With r²SCAN, we obtain for NdNiO3 [Pnma] a cell volume per atom of 11.0 Å³/atom. As measured, it has a volume of 11.04 Å³/atom (diffraction).
With r²SCAN, we obtain for rhombohedral yttrium oxyfluoride [#166] a bulk elastic modulus of 146 GPa.
With r²SCAN, we obtain for the (21-30) surface of Zr5CuSb3 [P63/mcm] a work function φ of 3.99 eV.
With r²SCAN, we obtain for lithium orthotitanate [#63] a total magnetic moment per atom of 0.00 μB per atom.
Calculations on Na<sub>4</sub>Li<sub>5</sub>(BO<sub>3</sub>)<sub>3</sub> [#15] with HSE yield a computed minimum vertical gap between the valence and conduction bands of 5.83 eV.
Calculations on Li<sub>6</sub>Sn<sub>2</sub>O<sub>7</sub> [#15] with derived from DFT (r²SCAN) yield an energy gap E<sub>g</sub> of the r²SCAN calculation used as input to G₀W₀ of 3.02 eV.
With r²SCAN+U, we obtain for CaMn2SnO6 [R3] a G-modulus of 67 GPa and an E of 175 GPa.
With r²SCAN, we obtain for strontium gallium tantalate [#87] a computed bandgap of 4.61 eV.
Calculations on MgFePt6 [P4/mmm] (transition: Curie) with r²SCAN linear response, Monte Carlo yield a T<sub>C</sub> (linear response) of 297 K.
With r²SCAN+rVV10, we obtain for the (130) face of KLa<sub>2</sub>CuSe<sub>4</sub> [#63] a surface energy per unit area of 0.51 J m⁻².
With r²SCAN, we obtain for V2AlN [P63/mmc] a bulk elastic modulus of 171 GPa.
With r²SCAN, we obtain for the (101) face of Zr<sub>4</sub>TaAl<sub>3</sub> [#140] a surface energy per unit area of 1.99 J m⁻².